Simulation summary

1. NiV2O6 [P42/mnm]: r2SCAN+U net magnetic moment 0.00 μB per atom
2. Na2RuO4 [Fddd]: HSE06 calculated band gap 2.38 eV
3. Mg2Cd3S5 [Imm2]: r2SCAN+rVV10 shear modulus 18 GPa, Young's modulus 49 GPa
4. CrWO4 [Cmmm]: r2SCAN+U gain of a spin spiral over the lowest collinear order 0.0 meV per magnetic atom, twist of the spin spiral 0 ° per nm, angle from collinear of the spiral's nearest spins that turn 0.00 °, share of a twist's cost that competing couplings take away 45 %
5. Co4Ge [R-3m]: r2SCAN largest atomic moment 1.95 μB, magnetisation 1.41 T, size of the spin polarisation at Fermi level 61 %, lead of parallel spins over the best other order 72 meV per magnetic atom
6. KBaSbO4 [P4/nmm]: r2SCAN+rVV10 formation energy -2.22 eV per atom
7. InGe3N5 [P-6m2]: r2SCAN calculated band gap 0.00 eV
8. Nb2VSe9 [P-1], (010) surface: r2SCAN+rVV10 ionization potential 5.68 eV
9. K5Ag6TbCu2F32 [P2], (11-1) surface: r2SCAN surface energy 0.29 J/m²
10. Cu3Be2O5 [P42/mmc]: r2SCAN+U (remark: the magnetic order is undecided) largest atomic moment 0.64 μB, lead of parallel spins over the best other order -17 meV per magnetic atom
11. Mn3As2 [Ibam]: r2SCAN+rVV10 net magnetic moment 0.00 μB per atom [experiment: Mn3As2 (C2/m): net moment = 0.198 μB/atom (in a field of 10 kOe, at a low temperature, by magnetometry, on a powder)]
12. LaMn2Ge2H [I4mm], (103) surface plane: r2SCAN surface energy 1.00 J/m²
13. NiAs-type FeSb: r2SCAN largest atomic moment 2.51 μB, magnetisation 0.00 T, size of the spin polarisation at Fermi level 0.00 %, lead of parallel spins over the best other order -65 meV per magnetic atom
14. Fe2MoO6 [P42/mnm]: r2SCAN+U lead of the best altermagnetic order over the best other -15.6 meV per magnetic atom
15. VF2 [P42/mnm]: r2SCAN+U calculated least direct gap 2.60 eV
16. Ni2Pd3 [I4/mmm], (105) surface plane: r2SCAN surface energy 1.53 J/m²